Computed values

## L12 PtCu3
SCAN results
average DOS within approximately ±0.2 eV of the Fermi level: 0.444 states/eV per atom

## tetragonal RuAl2 (I4/mmm, no. 139)
PBE results
remark: without LO-TO splitting
highest optical phonon frequency at Γ: 445 cm⁻¹

## orthorhombic ordered Sc0.4In0.4Al0.2N (Imm2, no. 44), under +6.75% shear between [100] and [010]
LDA results
hole effective mass (harmonic mean over directions): 0.442 m₀

## Ga3AlP4 (Cm), +2% biaxial strain in the (010) plane, other dimensions held
PBEsol results
theoretical bandgap: 1.41 eV

## Mg2Co (P6222)
EAM (force field) results
remark: doubtful: it relaxed to a cell whose proportions differ from the given one's by over 8%
lowest optical phonon frequency at Γ (imaginary shown as negative): 34.31 cm⁻¹

## hexagonal ordered InGa0.5Al0.5S3 (P-6m2, no. 187)
PBE+D3(BJ)-ATM results
lowest optical phonon frequency at Γ (imaginary shown as negative): -117.8 cm⁻¹

## GeSSe, sheet, on the lattice of SnSSe
revPBE results
electron affinity χ: 5.93 eV

## monoclinic Ga2NP (Pm, no. 6), (100) plane strained biaxially by -2%
PBEsol results
longest N–X distance (X = first-shell neighbor): 2.204 Å
lattice strain perpendicular to the (100) planes: 1.618 %

## rhombohedral AlBNAs (R3m, no. 160), (10-10) plane strained biaxially by -0.75%
RPBE+D3 results
theoretical bandgap: 0.24 eV

## trigonal NbMoN2 (P3m1, no. 156)
AM05 results
ΔHf: -1.02 eV per atom

## rhombohedral LaCuNCl (R3m, no. 160)
HSEsol results
theoretical bandgap: 3.22 eV

## Rb2WCl6 (Fm-3m)
PET-MAD-S 1.6 (machine-learned potential) results
mean atomic volume: 27.0 Å3/atom
experiment: volume = 27.42 Å³/atom (293 K, diffraction)

## wurtzite GaP (P63mc)
r2SCAN results
remark: doubtful: it includes the strain energy of another functional's geometry
ΔHf: -0.50 eV per atom
experiment: GaP (zincblende, F-43m): formation enthalpy = -100.2 kJ/mol (298 K)

## GePH6F, isolated sheet
PBEsol results
remark: doubtful
electron affinity χ: 2.95 eV

## trigonal ordered Ta0.5Nb0.5S1.5Se0.5 (P3m1, no. 156)
optB88-vdW results
average DOS within approximately ±0.2 eV of the Fermi level: 0.849 states/eV per atom

## In2Ga2Se3Te (P3m1)
PBE+D3(BJ) results
mean atomic volume: 28.0 Å3/atom

## rhombohedral InAlO3 (R3c, no. 161), (11-20) plane strained biaxially by +1.5%
PBEsol results
lattice constant a: 5.199 Å
c lattice constant: 13.57 Å
ρ_calc: 6.028 g/cm3
average nearest-neighbour interatomic distance: 1.943 Å
d_min(O–first shell): 1.893 Å
longest O–X distance (X = first-shell neighbor): 2.291 Å

## rhombohedral lithium hexafluoroarsenate(V) (R-3, no. 148)
CHGNet 0.3.0+D3(BJ) (machine-learned potential) results
mean atomic volume: 11.6 Å3/atom

## tetragonal NbVC2 (P4/mmm, no. 123)
PBE results
theoretical bandgap: 0.00 eV

## hexagonal iron monosilicide (P6_3/mmc, no. 194), initial structure: wurtzite
PBE results
remark: doubtful: it includes the strain energy of another functional's geometry
relative energy vs. the P213 polymorph: 789.4 meV atom⁻¹

## orthorhombic Fe5Co3PtNi (Amm2, no. 38)
PBE results
average DOS within approximately ±0.2 eV of the Fermi level: 0.924 states/eV per atom
spin polarization near EF: -53.58 %
maximum spin magnetic moment on a single atom: 2.719 Bohr magnetons

## orthorhombic ordered AlAs0.25Sb0.75 (Amm2, no. 38)
PBEsol results
ΔHf: -0.16 eV per atom

## cubic vanadium(IV) sulfide (Pa-3, no. 205)
HSE06 results
net magnetization: 1.00 μB per atom

## trigonal TaCrN2 (P3m1, no. 156)
PET-OMat-S (machine-learned potential) results
ΔHf: -0.67 eV per atom